{"formula": "hexagonal B₂Ta", "xc": "the RPA on formation and cohesion (on r²SCAN's orbitals)", "RPA formation energy [eV per atom]": -0.66, "cohesive energy E_coh from ACFDT-RPA [eV per atom]": 7.08, "experiment": "formation enthalpy = -188.7 kJ/mol (298 K, fluorine bomb calorimetry), cohesive energy = 502.9 kcal/mol, or 7.269 eV per atom (derived from the formation enthalpy)"}
{"formula": "Co₃MnScTa", "sg": "No. 160", "xc": "the RPA on formation and cohesion (on r²SCAN's orbitals)", "remark": "from α-Mn and ferromagnetic hcp Co", "RPA formation energy [eV per atom]": -0.16}
{"formula": "Ba₂Nb₄O₇", "sg": "No. 139", "xc": "the RPA on formation and cohesion (on r²SCAN's orbitals)", "RPA formation energy [eV per atom]": -2.65, "cohesive energy E_coh from ACFDT-RPA [eV per atom]": 6.39}
{"formula": "RhTi", "sg": "No. 123", "xc": "the RPA on formation and cohesion (on r²SCAN's orbitals)", "remark": "from hcp Ti", "RPA formation energy [eV per atom]": -0.74, "experiment": "RhTi (phase not stated): formation enthalpy = -143 kJ/mol (calorimetry at 1400 K, high-temperature mixing calorimetry)"}